Calculations on Pt2Bi (space group P4/nmm) (+0.5% biaxial strain in the (100) plane) with PET-OMAD-S (machine-learned potential) yield an average volume per atom of 19.2 Å^3/atom.
With DFT (PBE), we obtain for a sheet of TaZrHfS6 (+0.75% biaxial strain in its plane) a density of states within about 0.2 eV of the Fermi energy of 0.345 states/eV per atom, an energy difference ΔE with respect to the unstrained lattice of 1.161 meV atom⁻¹ and an avg. in-plane σ_2D (tension > 0) of 0.709 N/m.
With DFT (PBE), we obtain for ZnCdTe2 (space group No. 160) (-1% uniaxial strain along [11-20]) a mean transverse strain ε_trans of 0.295 %.
Calculations on AgHf2 (space group No. 65) with MS2 (remark: doubtful: it includes the strain energy of another functional's geometry) yield an energy per atom referenced to the I4/mmm atomic arrangement of 230.2 meV atom⁻¹.
Calculations on MoWSTe3 (space group No. 156) (+3.6% shear strain between [11-20] and [0001]) with rVV10 (remark: without LO-TO splitting) yield a highest optical phonon frequency at Γ of 360 cm-1.
Calculations on TiSiC2 (space group P-4m2) with rVV10 yield a calculated lowest direct bandgap of 0.418 eV.
In the lab, unstrained AlN (wurtzite, P63mc) shows a density of 3230 kg/m³ (300 K). In the lab, unstrained AlN (zincblende, F-43m) shows a = 4.37 Å. With DFT (PBE), we obtain for zinc blende AlN (-2% biaxial strain in the (111) plane) a lattice constant a of 4.358 Å, a density of 3.290 g/cm³, a mean nearest-neighbour distance of 1.883 Å, a min. N–1NN distance of 1.883 Å, a longest N bond length in the first coordination shell of 1.902 Å and a strain perpendicular to the (111) plane of 0.709 %.
With DFT (PBEsol), we obtain for Sr2BaO3 (space group No. 164) (-1% uniaxial strain along [0001]) a lattice constant a of 3.717 Å, a c-axis length of 9.040 Å, a density of 5.535 g/cm³, a mean nearest-neighbour distance of 2.605 Å, a min. Ba–1NN distance of 2.694 Å and a longest Ba bond length in the first coordination shell of 2.694 Å.
When NbRbO3 (Amm2) is measured, the volume is 13.63 Å³/atom (300 K, diffraction). With MACE-MPA-0 (machine-learned potential), we obtain for perovskite-type NbRbO3 (space group No. 38) an average volume per atom of 14.6 Å^3/atom.
Calculations on Cu2ScGaO4 (space group P-3m1) with AM05 yield an arithmetic mean of the Voigt and Reuss shear moduli of 50.25 GPa, a Hill Young's modulus E_H of 135.6 GPa, an elastic stiffness constant C11 of 211.3 GPa, an elastic stiffness constant C12 of 78.34 GPa and an elastic stiffness constant C13 of 104.5 GPa.
With WC, we obtain for WN (space group No. 194) a density of states within about 0.2 eV of the Fermi energy of 0.390 states/eV per atom and an average Fermi velocity of 8.207 10⁵ m/s.
Calculations on In3YN4 (space group No. 65) (+0.75% biaxial strain in the (100) plane) with DFT (PBE) yield an energy difference ΔE with respect to the unstrained lattice of 1.397 meV atom⁻¹ and an average of the two in-plane principal stresses (tension taken as positive) of 2.360 GPa.